Simulation summary

orthorhombic ZnHgCdTe3(010) slab (Imm2), 11.4 Å thick by HSE06@PBE → computed band gap 1.6 eV
CuPt-ordered AlGaAs2 by HSE06@PBE → computed band gap 1.3 eV
CuPt-ordered In2PAs by RPBE → computed band gap 0.2 eV
orthorhombic PtSi (Pnma), (100) surface, 8.4 Å film by r²SCAN → computed band gap 0.0 eV; vs experimental value: bulk PtSi (B31, Pnma): band gap 0 eV (a metal, no gap)
rhombohedral Sb2STe2 (R3m), isolated sheet, 1-layer slab by LDA → computed band gap 0.8 eV
monoclinic InAlGa2P4 (Pm) by LDA (VWN) → computed band gap 1.2 eV
Cd2ZnS2Se (Imm2), (100) surface, 6.1 Å film by HSE06 → computed band gap 2.9 eV
tetragonal GaIn2P2As (I-4m2) by GGA-PBE → computed band gap 0.2 eV
InGaAl2N4 (Pm) by PBE0 → computed band gap 3.4 eV
tetragonal lanthanum copper oxyselenide (LaCuOSe) (P4/nmm) by PBE+D3 → computed band gap 1.6 eV; vs experimental value: band gap 2.8 eV (powder, diffuse reflectance absorption edge)
InScYN3, (010)-oriented film, thickness: approx. 7 Å, indexing: ordered cell by HSE06 → computed band gap 2.3 eV
4H-tin(IV) sulfide (P6_3mc), isolated sheet, 4 monolayers by r2SCAN+rVV10 → computed band gap 1.6 eV; vs experimental value: bulk SnS2 (4-layer polytype, P63mc): band gap 2.22 eV (optical absorption)
monoclinic Al3GaPSbAs2 (Pm) by r²SCAN → computed band gap 0.9 eV
WSeTe (P63mc), sheet, 4 layers by r²SCAN (remark: doubtful: so small a gap may close between the k-points) → computed band gap 0.0 eV
Zr4Se4Te3S, isolated sheet by GGA-PBEsol → computed band gap 0.0 eV
Cu2InGaO4 (P-3m1), (10-10) surface, 8.2 Å film by GGA-PBEsol → computed band gap 0.4 eV